1. C4H4N8O2 (space group P2_1/c, No. 14), external pressure of 4.5 GPa: N12-SX calculated direct band gap 3.285 eV
2. As2F2O6Zr (space group P-3m1, No. 164): evGW0@r2SCAN calculated direct band gap 7.316 eV
3. ordered PbGe0.5Si0.5P2 (space group I-4, No. 82): HSE12s calculated direct band gap 0.684 eV
4. carbon diselenide (space group P4_2/mnm, No. 136): evGW0@r2SCAN calculated direct band gap 4.456 eV
5. ordered ZnSn0.75Si0.25P2 (space group C2, No. 5): HSE12s calculated direct band gap 2.028 eV
6. CsNa2Sb (space group R3m, No. 160): HSE12s calculated direct band gap 0.695 eV
7. O12Sc6W (space group R-3, No. 148), +2% axial strain along [1-100] at fixed cross-section: HSE06 hybrid DFT calculated direct band gap 4.809 eV, ΔE vs. the undeformed cell 3.431 meV/atom, longitudinal stress in uniaxial tension (+) or compression (−) 5.210 GPa
8. 3R-MoSe2 (space group R3m), -1% uniaxial strain along [0001]: HSE12 calculated direct band gap 2.179 eV; vs lab value: unstrained MoSe2 (P63/mmc): smallest direct gap 1.57 eV (300 K, A exciton transition energy, exciton binding not added)
9. C12Cl8N4S2 (space group C2/m): r2SCAN+rVV10 calculated direct band gap 0.180 eV
10. Cd5OTe4 (space group I-4m2, No. 119), [001] axis strained uniaxially by -2.4%: GW (G0W0@r2SCAN) calculated direct band gap 1.353 eV
11. Br6Ca2Pb (space group P-31m, No. 162): HSE06+D3 calculated direct band gap 4.617 eV, VRH shear modulus G 6.40 GPa, modulus of elasticity (Hill average) 16.30 GPa, elastic stiffness c11 36.25 GPa, elastic stiffness c12 9.94 GPa, elastic stiffness c13 5.48 GPa
12. C6H6N2O2S (space group P-1, No. 2): SG4 calculated direct band gap 2.736 eV
13. C12F8N4O2 (space group C2/m): DFT (PBEsol) calculated direct band gap 1.201 eV
14. C2SiZr (space group P3m1, No. 156), +0.75% equibiaxial strain in (0001): HSE06@PBE calculated direct band gap 1.030 eV
15. Cl5Cs2Tl (space group I4mm, No. 107): r2SCAN meta-GGA calculated direct band gap 2.781 eV
16. stannite copper cadmium tin sulfide, [110] axis strained uniaxially by +0.5%: AM05 (remark: doubtful: the gap is so narrow that the bands may be crossed or inverted) calculated direct band gap 0.071 eV; vs lab value: unstrained Cu2CdSnS4 (I-42m): band gap 1.38 eV
17. K4O5W (space group I4, No. 79), -1% equibiaxial strain in (110): HSE06 hybrid DFT calculated direct band gap 4.826 eV, ΔE vs. the undeformed cell 0.471 meV/atom, average in-plane stress (σ_xx + σ_yy)/2 (tensile > 0) -0.558 GPa
18. ordered CuGa0.5Al0.5S2 (space group I-4, No. 82): LC-ωPBE calculated direct band gap 7.603 eV
19. ε-Bi2O3 (space group Pccn), -3.6% biaxial strain in the (001) plane: HSE06 hybrid DFT calculated direct band gap 2.959 eV; vs lab value: unstrained Bi2O3 (β, tetragonal, P-421c): band gap 2.58 eV
20. Cd6TiO8 (space group Fm-3m), at 2 GPa: HSE12s calculated direct band gap 1.979 eV
21. ordered AlSn0.5Ge0.5SbTe4 (space group Pm, No. 6), fixed Sc2SnGeSb2Te8 cell: HSE06 hybrid DFT calculated direct band gap 0.507 eV
22. Al4In2P5Sb (space group P3m1, No. 156): DFT-LDA calculated direct band gap 0.473 eV
23. LiAgGe2 (space group P-6m2): HSE12 calculated direct band gap 1.173 eV, hole effective mass (harmonic mean over directions) 0.532 m₀
24. scandium(III) sulfide (space group Fddd, No. 70), +1.2% equibiaxial strain in (001): DD-PBE0 calculated direct band gap 2.010 eV; vs lab value: unstrained Sc2S3 (Fddd): band gap 2.8 eV
25. cobalt sulfarsenide (space group P2_13, No. 198): DFT-LDA calculated direct band gap 1.163 eV
26. NiO3Zr (space group R-3, No. 148): HSE06 hybrid DFT (remark: doubtful: two programs disagree under PBEsol) calculated direct band gap 5.125 eV
27. Mg3ZnSe3Te (space group Pm): GW (G0W0@PBEsol) calculated direct band gap 3.059 eV
28. Al3As2In3Sb4 (space group P3m1, No. 156): r2SCANh calculated direct band gap 0.226 eV
29. HfGeO4 (space group Cm): HSE06 hybrid DFT calculated direct band gap 5.012 eV
30. K2NiF4-type barium orthostannate, [110], [001] shear strain component = +3%: DSH (remark: doubtful: differences from other cells or methods may come from unequal k-meshes, smearings or other settings) calculated direct band gap 5.956 eV
31. Cs2PoI6 (space group Fm-3m): DFT (PBEsol) calculated direct band gap 1.692 eV
32. BGaO4Pb (space group Pnma, No. 62): HSE06 hybrid DFT calculated direct band gap 4.488 eV